With GGA-PBEsol, we obtain for the (110) surface of CoNiSi4 (I41/amd) (5.7 Å film) an E$_{surf}$ of 1.86 J/m^2.

Calculations on a (001) slab of InCl (indium monochloride) (No. 63) (t$_{film}$ = 13.4 Å) with rSCAN yield an ionization energy of 5.21 eV.

Calculations on the intermetallic PtNiAl$_2$(110) surface (No. 123) (t$_{film}$ = 4.2 Å) with GGA-PBEsol yield a DOS near E$_F$ (about ±0.2 eV) of 0.614 states/eV per atom.

With r2SCAN meta-GGA, we obtain for the (0001) surface of alpha-Zr (P63/mmc) (7.8 Å film) a DOS near E$_F$ (about ±0.2 eV) of 1.738 states/eV per atom.

Calculations on a neutral carbon-site vacancy (V$_{\mathrm{C}}$) in Zr$_3$CN (No. 155) (relative to the pure elements, supercell of 30 atoms) with SevenNet-0 (machine-learned potential) yield an E$_{form}$ of 1.41 eV.

Calculations on Sn$_3$Ge$_3$SeS$_2$Te$_3$ (No. 8) with GGA-PBEsol yield a ΔH$_f$ of -0.26 eV atom⁻¹.

Calculations on the intermetallic PdNiAg$_2$(110) surface (No. 47) (t$_{film}$ = 9.1 Å) with PET-OMat-S (machine-learned potential) yield an E$_{surf}$ of 1.02 J/m^2.

Calculations on a neutral N vacancy (site 4 of 4) in MgZnSi2N4 (Pc) (32-atom cell) with GGA-PBE yield a maximum host-atom displacement of 0.130 angstrom.

Calculations on the (110) surface of InN (F-43m) (7.1 Å film) with PBE+D3(BJ) yield an electron affinity of 4.62 eV. As measured, InN (P63mc) has an electron affinity of 5.8 eV (approximate).

With BLYP, we obtain for cobalt nickel aluminum silicide (CoNi$_4$Al$_2$Si$_3$) (No. 38) (remark: doubtful: it includes the strain energy of another functional's geometry) an excess enthalpy over a mechanical mixture of Cmmm CoNi$_4$Al$_5$ and Cmmm CoNi$_4$Si$_5$ of -41.16 meV/atom.

Calculations on the β-lithium metagallate(100) surface (t$_{film}$ = 10.8 Å) with HSE06 hybrid DFT yield a calculated E$_{gap}$ of 3.58 eV. Experimentally, bulk LiGaO2 (Pna21) has a band gap of 5.6 eV (powder, optical band gap).

Calculations on a (0001) slab of K$_3$P (tripotassium phosphide) (No. 194) (t$_{film}$ = 14.6 Å) with PBE0@PBE yield a calculated direct band gap of 1.756 eV.

With GGA-PBEsol, we obtain for a neutral Si vacancy in chalcopyrite ZnSiAs2 (I-42d) (under -1% of biaxial strain in the (001) plane (on the ordered crystal's own axes), 32-atom cell) a calculated widest DOS gap near the Fermi level E$_F$ of 0.731 eV and a calculated energy of the lowest unoccupied state relative to the highest occupied state of 0.000 eV. In the lab, undoped ZnSiAs2 (I-42d) shows a band gap of 1.7 eV.

Calculations on the (11-20) surface of NiAs-type NiTe (P63/mmc) (4.0 Å film) with DFT-LDA yield a work function φ of 4.41 eV.

With Buckingham (force field), we obtain for TiO$_2$ (titanium(IV) oxide) (No. 180) a cell volume per atom of 21.4 A^3/atom. Measurements on TiO2 (P42/mnm) find a volume of 10.39 Å³/atom (300 K, diffraction).

Calculations on the ordered In$_{0.5}$Ga$_{0.5}$P$_{0.5}$Sb$_{0.5}$(11$\bar{2}$0) surface (No. 160) (t$_{film}$ = 8.4 Å) with PBE+D3(BJ) yield a calculated direct band gap of 0.968 eV.

With GGA-PBEsol, we obtain for the (11-20) surface of CuPt-ordered InAlP2 (R3m) (6.0 Å film) an E$_{surf}$ of 0.85 J/m^2.

Calculations on WTiO4 (Imm2) with r2SCAN meta-GGA yield a net spin moment of 0.33 Bohr magnetons per atom.

With GGA-PBE, we obtain for zinc incorporated on the gallium sublattice (Zn$_{\mathrm{Ga}}$) in CuAu-I-type GaAs$_{0.5}$Sb$_{0.5}$ (substituted fraction x = 1/16) a lattice parameter a of 4.228 angstrom, a c of 5.995 angstrom, an avg. dopant–NN distance (4 neighbors) of 2.559 angstrom and a relative change in volume per atom of -0.448 %.

With r2SCAN meta-GGA, we obtain for lanthanum nickel germanide (LaNi$_2$Ge$_2$) (No. 139) a cell volume per atom of 17.3 A^3/atom.

Calculations on the Ta$_2$NbGe$_4$Si$_2$(001) surface (No. 21) (t$_{film}$ = 20.0 Å) with r2SCAN meta-GGA yield an E$_{surf}$ of 1.94 J/m^2.

Calculations on indium incorporated on the aluminum sublattice (In$_{\mathrm{Al}}$) in intermetallic MgAl (No. 166) (substituted fraction x = 1/16) with GGA-PBE yield a lattice parameter a of 3.080 angstrom, a c of 14.49 angstrom, an avg. dopant–NN distance (12 neighbors) of 3.112 angstrom and a relative change in volume per atom of 1.591 %.

With GGA-PBEsol, we obtain for Ta substituting for Sn in ilmenite-type MgSnO3 (R-3) (1 in 8) a lattice parameter a of 5.299 angstrom, a c of 14.10 angstrom, an avg. dopant–NN distance (6 neighbors) of 2.014 angstrom and a relative change in volume per atom of 0.731 %.

Calculations on the ordered W$_{0.5}$Mo$_{0.5}$Si$_2$(100) surface (No. 12) (t$_{film}$ = 7.8 Å) with GGA-PBEsol yield a DOS near E$_F$ (about ±0.2 eV) of 0.557 states/eV per atom.